## In2Al4As5Sb (P3m1), -0.5% biaxial strain in the (0001) plane
MACE-MPA-0+D3(BJ) (machine-learned potential) results
volume per atom: 25.4 Å³/atom

## CaAg (Pm-3m)
rSCAN results
volume per atom: 25.2 Å³/atom
observed: CaAg (Cmcm): volume = 27.05 Å³/atom (diffraction)